Compound & Symmetry & Case & Functional & Remark & Result & experimental value \\
\hline
SrVF6 & #166 & - & revTPSS & - & highest spin moment of any atom 0.922 μB & - \\
RbCeS2 & #166 & - & PBEsol & - & highest spin moment of any atom 0.901 μB & - \\
Cd2MnI5Cl & #8 & -1.5% uniaxial deformation along [100] & HSE06 & - & highest spin moment of any atom 4.578 μB & - \\
orthorhombic CuGeO3 & #51 & -0.5% uniaxial deformation along [010] & rVV10 & not the ground state & highest spin moment of any atom 0.646 μB; elastic strain energy 0.264 meV per atom; uniaxial tensile stress (negative in compression) -1.369 GPa & - \\
Cu2SnGeO6 & Pmm2 & - & LDA+U & not the ground state & highest spin moment of any atom 0.661 μB & - \\
CuInGa4O8 & F-43m & - & HSE06 & - & highest spin moment of any atom 0.000 μB & - \\
hexagonal Gd2O3 & P-3m1 & +3.38% shear strain between [1-100] and [0001] & PBEsol & - & highest spin moment of any atom 6.838 μB; elastic strain energy 3.935 meV per atom; shearing stress 2.699 GPa & - \\
MnF3 & #221 & - & TM & - & highest spin moment of any atom 3.744 μB & MnF3 (monoclinic, C2/c): ordered moment 4 μB (for Mn, neutron diffraction) \\
MnO & #36 & -3% biaxial strain in (001), no Poisson relaxation & r2SCAN+rVV10 & - & highest spin moment of any atom 3.955 μB; elastic strain energy 17.80 meV per atom; average in-plane normal stress (+ tensile, − compressive) -7.852 GPa & unstrained MnO (Fm-3m): ordered moment 5 μB (for Mn, neutron diffraction) \\
CaReBr5Cl & P1 & on the lattice of CaMnBr5Cl & rVV10 & - & highest spin moment of any atom 1.984 μB & - \\
Ba2RuAlO6 & #225 & - & r2SCAN+SOC & not the ground state & highest spin moment of any atom 1.903 μB; maximum on-site orbital magnetic moment (absolute value) 0.022 μB & - \\
RuAuF6 & #148 & - & r²SCAN & not the ground state & highest spin moment of any atom 1.691 μB & - \\
ErNbAl4 & #216 & - & r²SCAN & - & highest spin moment of any atom 2.928 μB & - \\
RbCrSe2 & R3m & - & r2SCAN+rVV10 & - & highest spin moment of any atom 3.108 μB & - \\
LiFeHf2O6 & #146 & at the lattice parameters of LiFeTi2O6 & HSE06 & - & highest spin moment of any atom 4.124 μB & - \\
ErSBr & #59 & - & rVV10 & - & highest spin moment of any atom 2.826 μB & - \\
rhombohedral LaFeO3 & - & - & HSE06 & - & highest spin moment of any atom 4.189 μB & LaFeO3 (Pnma): ordered moment 3.77 μB (powder, for Fe, time-of-flight neutron diffraction) \\
Sr2IrRuFe2Si4 & #21 & - & PBEsol & doubtful & highest spin moment of any atom 0.254 μB & - \\
SrCuO6I & #149 & +0.75% uniaxial deformation along [1-100] & optB88-vdW+U & - & highest spin moment of any atom 0.898 μB & - \\
LiRuF6 & #148 & - & HISS & - & highest spin moment of any atom 1.960 μB & - \\
Na2AuCoO4 & Cm & +0.75% biaxial strain in the (100) plane & WC & - & highest spin moment of any atom 1.525 μB & - \\
MgCo3Mn6O16 & #156 & - & HSE06 & not the ground state & highest spin moment of any atom 2.780 μB & - \\
BaSrCrTaO6 & #216 & - & AM05 & not the ground state & highest spin moment of any atom 2.584 μB & - \\
DyMn2O6 & #162 & - & HSE06 & not the ground state; doubtful: the cell isn't fully relaxed & highest spin moment of any atom 5.551 μB & - \\